1. cubic Pd3Ru (Pm-3m, no. 221): OFR2 volume per atom 14 A^3/atom
2. orthorhombic AsP3Pd2Sr (Imm2, no. 44): PBEsol volume per atom 20 A^3/atom
3. cubic barium disilicide: r2SCAN volume per atom 25 A^3/atom [measured: BaSi2 (P-3m1): volume = 25.20 Å³/atom (diffraction)]
4. kesterite copper zinc germanium sulfide: PET-MAD-S 1.6 (machine-learned potential) volume per atom 19 A^3/atom
5. LiC2O2 (C2/m): LDA volume per atom 10 A^3/atom
6. tetragonal NiP2Si (P-4m2, no. 115), chemically ordered, P-4m2: PET-OMat-S (machine-learned potential) volume per atom 17 A^3/atom
7. RbAgF6 (R-3m): optB88-vdW volume per atom 16 A^3/atom
8. orthorhombic Co3Mn2Ni2Pt (Pmm2, no. 25): PBEsol volume per atom 11 A^3/atom
9. tetragonal AuSnZn2 (P4/mmm, no. 123): LDA volume per atom 17 A^3/atom
10. orthorhombic AlCo3Mn2 (Cmmm, no. 65): PET-OMat-S (machine-learned potential) volume per atom 11 A^3/atom
11. triclinic C7H3ClN2O2 (P-1, no. 2), +2.25% equibiaxial strain in (001): rVV10 volume per atom 12 A^3/atom [measured: unstrained C7H3ClN2O2 (P-1): volume = 12.91 Å³/atom (294 K, diffraction)]
12. cubic AgSbSn (F-43m, no. 216): PBEsol volume per atom 25 A^3/atom